Computed values

Ta2NbN3 (space group P-62m), -1.5% biaxial strain in the (0001) plane by PET-MAD-S 1.6 (machine-learned potential) → V/N 10.5 Å3/atom
ordered Mg0.4Cd0.2Zn0.4O (space group R3m), -1% uniaxial strain along [11-20] by GGA-PBE → V/N 13.1 Å3/atom
GaAlNSb (space group R3m) by rVV10 → V/N 19.6 Å3/atom
FeSi-type RuGe, -1.5% biaxial strain in the (001) plane by MACE-MPA-0+D3(BJ) (machine-learned potential) → V/N 14.0 Å3/atom
TiGeO4 (space group Cmmm) by rigid-ion Morse (force field) → V/N 9.9 Å3/atom
ordered In0.5Al0.5As0.25Sb0.75 (space group Pmm2) by PET-OMat-S (machine-learned potential) → V/N 31.4 Å3/atom
Ti5Se4 (space group I4/m), -1.5% biaxial strain in the (001) plane by r²SCAN → V/N 17.8 Å3/atom
W2CoAl5 (space group P4/mmm), +1% uniaxial strain along [100] by PW91 → V/N 14.8 Å3/atom
CeO2 (space group I41/amd) by GGA-PBE → V/N 18.4 Å3/atom [experiment: CeO2 (Fm-3m): volume = 13.20 Å³/atom (diffraction)]
Co5Ag2Cu (space group P3m1), -2.25% biaxial strain in the (0001) plane by MACE-MPA-0 (machine-learned potential) → V/N 12.6 Å3/atom
ZrTa5C6 (space group P2/m), -1% biaxial strain in the (001) plane by PET-OMAD-S (machine-learned potential) → V/N 11.1 Å3/atom
YSc4N5 (space group I4/mmm) by GGA-PBEsol → V/N 11.8 Å3/atom
HfSnS4 (space group P-3m1) by rev-vdW-DF2 → V/N 22.5 Å3/atom
SnSi5Ge6 (space group P3m1) by SevenNet-l3i5 (machine-learned potential) → V/N 23.2 Å3/atom
Ga6AsSb5 (space group Cm) by PET-MAD-S 1.6 (machine-learned potential) → V/N 27.8 Å3/atom
Ga3NAs2 (space group P3m1) by GGA-PBE → V/N 19.6 Å3/atom
Li2VSe2 (space group Fmm2), +2% biaxial strain in the (001) plane by GGA-PBEsol → V/N 20.7 Å3/atom
ordered Sn0.25Si0.75O2 (space group Immm) by r²SCAN+D3(BJ) → V/N 8.8 Å3/atom
TiSiO4 (space group Cmmm), +1.6% biaxial strain in the (001) plane by GGA-PBE → V/N 9.6 Å3/atom
VCrSe2 (space group C2/m) by GGA-PBE → V/N 18.1 Å3/atom
Ni3CdN (space group Pm-3m) by GGA-PBEsol → V/N 11.0 Å3/atom [experiment: volume = 11.40 Å³/atom (diffraction)]
GaTiO3 (space group R-3) by PET-OMat-S (machine-learned potential) → V/N 10.5 Å3/atom
ordered W0.5Mo0.5 (space group Cmmm), -0.75% biaxial strain in the (010) plane by PET-OMAD-S (machine-learned potential) → V/N 15.4 Å3/atom
LuYAl2O6 (space group P4/mmm), at 16 GPa by MACE-MPA-0 (machine-learned potential) → V/N 9.4 Å3/atom